Computed values

| Compound | Space group | Case | Functional | Result | experiment |
|---|---|---|---|---|---|
| BrCl | Pbam, orthorhombic | - | r2SCAN+rVV10 | net magnetization 0.00 μB/atom | - |
| MnHfSb2 | P-3m1, trigonal | - | r2SCAN+rVV10 | volume 23.0 Å^3/atom | - |
| Li2BeF4 | Cmcm | - | DFT (r2SCAN) | volume 9.4 Å^3/atom | Li2BeF4 (R-3): volume = 10.82 Å³/atom (diffraction) |
| LiTaOsAl | F-43m | - | DFT (PBE) | calculated density 11.43 g cm⁻³; formation energy with respect to competing phases -19 meV per atom; cohesive energy 5.77 eV/atom; DOS(E_F) 0.71 per eV per atom | - |
| AuFeF6 | Fm-3m, cubic | transition: Curie | PBE+U linear response, Monte Carlo | Curie temperature from linear response 693 K | - |
| beta-Fe2O5P | - | - | DFT (r2SCAN) | enthalpy of formation -2.00 eV/atom | - |
| MoAuKS4 | I-4, tetragonal | - | DFT (r2SCAN) | net magnetization 0.00 μB/atom | - |
| Ga3FeO6 | Pm, monoclinic | - | DFT (r2SCAN) | net magnetization 0.00 μB/atom | - |
| KYMn2O6 | Cmmm | - | DFT (r2SCAN) | theoretical energy gap 0.87 eV | - |
| IrOsTa2Si2 | P2_1/m, monoclinic | - | DFT (PBE) | calculated density 14.79 g cm⁻³; formation energy with respect to competing phases 1 meV per atom; cohesive energy 7.54 eV/atom; DOS(E_F) 0.61 per eV per atom | - |
| BaSr2O4 | Immm, orthorhombic | - | DFT (r2SCAN) | calculated density 5.08 g cm⁻³; cohesive energy 4.94 eV/atom | - |
| LuO2H | Pnma, orthorhombic | - | hybrid DFT (HSE06) | enthalpy of formation -2.71 eV/atom | - |
| Ti3O4F4 | C2, monoclinic | - | r2SCAN+rVV10 | volume 11.3 Å^3/atom | - |
| GaNi2U | P6_3/mmc, hexagonal | - | DFT (r2SCAN) | volume 16.0 Å^3/atom | - |
| NaMo2O4 | C2/m | - | r2SCAN+rVV10 | volume 11.6 Å^3/atom | - |
| Nb2La2As2O3 | I4/mmm, tetragonal | - | DFT (r2SCAN) | shear modulus of elasticity 56.2 GPa; Young's modulus of elasticity 142 GPa | - |